- tetradymite-type Bi₂Te₂Se in R-3m, rhombohedral: LDA (VWN) theoretical minimum vertical band gap 0.165 eV [experiment: band gap = 0.3 eV (kawazulite, rhombohedral tetradymite-type, single crystal, 295 K, infrared reflectance with Kramers-Kronig analysis)]
- NiO2 in P63mc: rVV10 theoretical minimum vertical band gap 0.970 eV
- Ag1 Ba1 N1 in C2/c, monoclinic, +2.4% uniaxial strain along [010], other dimensions held: hybrid DFT (HSE06) theoretical minimum vertical band gap 1.261 eV
- C1 O1 Te1 in R3m, rhombohedral, +2% uniaxial strain along [11-20], other dimensions held: SCAN0 theoretical minimum vertical band gap 5.032 eV
- HgMg7S6Se2 in P3m1: hybrid DFT (HSE06) theoretical minimum vertical band gap 2.387 eV
- Al5 As2 In2 P5 in R3m, rhombohedral: hybrid DFT (HSE06) theoretical minimum vertical band gap 2.420 eV
- Al1 K1 O8 Se2 in P-3m1, trigonal, at 8 GPa: WC theoretical minimum vertical band gap 3.035 eV
- Ag2YGaGeO6 in C2, at 1.5 GPa: DFT (PBEsol) theoretical minimum vertical band gap 1.466 eV